Simulation summary

LiAg3I4 [P-43m] by r²SCAN+rVV10 -> volume 33.9 Å³/atom
orthorhombic CoVB [Cmcm] by DFT (r2SCAN) -> volume 9.7 Å³/atom
rhombohedral Mo₃Li₄O₈ [R3m] by DFT (PBE) -> volume 9.6 Å³/atom
trigonal Mg₂BaSb₂ [P3̄m1] by r²SCANh -> volume 32.4 Å³/atom; vs lab value: volume 31.92 Å³/atom (diffraction)
Cu2GeO4 [I-42m] by DFT (r2SCAN) -> volume 12.0 Å³/atom
hexagonal ZnCo₃Mg₂ [P6₃/mmc] by DFT (r2SCAN) -> volume 13.8 Å³/atom
Sc2BrCl2 [C2/m] by r²SCAN+rVV10 -> volume 23.3 Å³/atom
Y2PtTe3 [P3m1] by DFT (PBE) -> volume 34.0 Å³/atom
tetragonal Ru₂BaB₂ [I4/mmm] by DFT (r2SCAN) -> volume 18.1 Å³/atom
NaCaGaH6 [Pc], no spin by DFT (r2SCAN) -> volume 11.3 Å³/atom
α-AgVO3 [C2/c] by DFT (r2SCAN) -> volume 14.4 Å³/atom; vs lab value: volume 14.08 Å³/atom (diffraction)
hexagonal zinc molybdate (ZnMoO₄) [P6₃mc] by DFT (PBE) -> volume 26.2 Å³/atom; vs lab value: ZnMoO4 (P-1): volume 14.27 Å³/atom (diffraction)
Y2C6Sb [P-3m1] by r²SCAN+rVV10 -> volume 14.1 Å³/atom
tetragonal Pt₂KTe₂ [I4/mmm] by DFT (PBE) -> volume 26.8 Å³/atom
orthorhombic Mn₂Sc₃Si₃ [Cmcm] by DFT (r2SCAN) -> volume 16.9 Å³/atom
CuIn2PN4 [I-4] by DFT (r2SCAN) -> volume 12.3 Å³/atom
cubic RuUKO₆ [F4̄3m] by DFT (r2SCAN) -> volume 14.3 Å³/atom
orthorhombic Al₂BeS₄ [Pnma] by r²SCANh -> volume 19.7 Å³/atom
rhombohedral Cu₇Na₃S₇ [R3m] by DFT (r2SCAN) -> volume 17.2 Å³/atom
orthorhombic Ga₈CoV [Imma] by DFT (r2SCAN) -> volume 17.5 Å³/atom
trigonal Co₃NaSe₆ [P3̄1m] by DFT (PBEsol) -> volume 21.4 Å³/atom
AgCoF3 [C2/c] by r²SCAN+U -> volume 12.5 Å³/atom
triclinic hydronium bisulfate ((H₃O)HSO₄) [P1] by r²SCANh -> volume 12.2 Å³/atom; vs lab value: (H3O)HSO4 (P21/c): volume 9.63 Å³/atom (160 K, diffraction)
orthorhombic Mg₄K₃Se₄Br₃ [Cmc2₁] by r²SCANh -> volume 30.8 Å³/atom
Sr2CoWO6 [C2/m] by r²SCAN+U -> volume 12.5 Å³/atom; vs lab value: Sr2CoWO6 (P21/c): volume 12.39 Å³/atom (diffraction)
monoclinic TcCoDy₂O₆ [P2₁/c] by DFT (r2SCAN) -> volume 11.4 Å³/atom
orthorhombic CdNaRbO₂ [Pnma] by hybrid DFT (HSE06) -> volume 17.2 Å³/atom
monoclinic AgNa₂I₄ [C2/m] by DFT (r2SCAN) -> volume 34.2 Å³/atom
rhombohedral lithium hexafluoroferrate (Li₃FeF₆) [R3] by r²SCAN+U -> volume 9.8 Å³/atom
triclinic MoV₂O₈ [P1], NM calculation by r²SCAN+rVV10 -> volume 12.9 Å³/atom; vs lab value: MoV2O8 (Cmm2): volume 13.18 Å³/atom (diffraction)
trigonal HfCdN₂ [P3m1] by DFT (r2SCAN) -> volume 13.6 Å³/atom
cubic ZnPb₂F₆ [Fm3̄m] by DFT (r2SCAN) -> volume 13.5 Å³/atom